{"formula": "rhombohedral MgZnO2", "sg": "No. 160", "case": "(0001) biaxial strain, ε = +1.5%", "xc": "rigid-ion Morse (force field)", "remark": "without LO-TO splitting", "highest-frequency Γ mode without LO–TO splitting [1/cm]": 634}
{"formula": "trigonal ScBP2", "sg": "No. 156", "xc": "MACE-MPA-0 (machine-learned potential)", "remark": "doubtful: it relaxed to a cell whose proportions differ from the given one's by over 8%; without LO-TO splitting", "highest-frequency Γ mode without LO–TO splitting [1/cm]": 551}
{"formula": "hexagonal BaAlGa", "sg": "No. 187", "xc": "vdW-DF2", "remark": "without LO-TO splitting", "highest-frequency Γ mode without LO–TO splitting [1/cm]": 238}
{"formula": "D03-ordered triiron aluminide", "xc": "DFT-PBE", "remark": "without LO-TO splitting", "highest-frequency Γ mode without LO–TO splitting [1/cm]": 352}
{"formula": "orthorhombic Ta2HfTiO8", "sg": "No. 71", "xc": "MACE-MPA-0 (machine-learned potential)", "remark": "without LO-TO splitting", "highest-frequency Γ mode without LO–TO splitting [1/cm]": 664}
{"formula": "tetragonal SrBaZr2O6", "sg": "No. 123", "xc": "rigid-ion Morse (force field)", "remark": "without LO-TO splitting", "highest-frequency Γ mode without LO–TO splitting [1/cm]": 897}
{"formula": "tetragonal PbHgSTe", "sg": "No. 123", "xc": "PET-OMAD-S (machine-learned potential)", "remark": "without LO-TO splitting", "highest-frequency Γ mode without LO–TO splitting [1/cm]": 122}
{"formula": "wurtzite cadmium sulphide", "sg": "No. 186", "xc": "PBE+D3", "remark": "without LO-TO splitting", "highest-frequency Γ mode without LO–TO splitting [1/cm]": 291, "experiment": "CdS (F-43m): highest zone-centre phonon 246 cm⁻¹ (film, 4.1 nm, 100 K, in situ resonant Raman)"}
{"formula": "tetragonal Pb2WMoO8", "sg": "No. 82", "xc": "PET-OMat-S (machine-learned potential)", "remark": "without LO-TO splitting", "highest-frequency Γ mode without LO–TO splitting [1/cm]": 854}
{"formula": "tetragonal CuCa2GaSe4", "sg": "No. 121", "xc": "PET-OMat-S (machine-learned potential)", "remark": "without LO-TO splitting", "highest-frequency Γ mode without LO–TO splitting [1/cm]": 230}
{"formula": "rhombohedral Pt2Hg3Sn", "sg": "No. 160", "xc": "PET-MAD-S 1.6 (machine-learned potential)", "remark": "without LO-TO splitting", "highest-frequency Γ mode without LO–TO splitting [1/cm]": 151}
{"formula": "trigonal AuCuSnBi", "sg": "No. 156", "xc": "PET-OMat-S (machine-learned potential)", "remark": "without LO-TO splitting", "highest-frequency Γ mode without LO–TO splitting [1/cm]": 187}
{"formula": "WPI", "case": "nanosheet, in the unit cell of WPBr", "xc": "DFT-PBE", "remark": "without LO-TO splitting", "highest-frequency Γ mode without LO–TO splitting [1/cm]": 286}
{"formula": "hexagonal ScAlO3 (scandium aluminate)", "sg": "No. 194", "xc": "DFT-PBEsol", "remark": "without LO-TO splitting", "highest-frequency Γ mode without LO–TO splitting [1/cm]": 782}
{"formula": "CuAu-ordered InGaSb2", "sg": "P-4m2", "case": "-0.5% biaxial strain in the (001) plane", "xc": "CHGNet 0.3.0 (machine-learned potential)", "remark": "without LO-TO splitting", "highest-frequency Γ mode without LO–TO splitting [1/cm]": 135}
{"formula": "ZrS2 (zirconium disulfide)", "case": "nanosheet, uniaxially strained by -1.5% along a shortest lattice vector", "xc": "WC", "remark": "without LO-TO splitting", "highest-frequency Γ mode without LO–TO splitting [1/cm]": 346}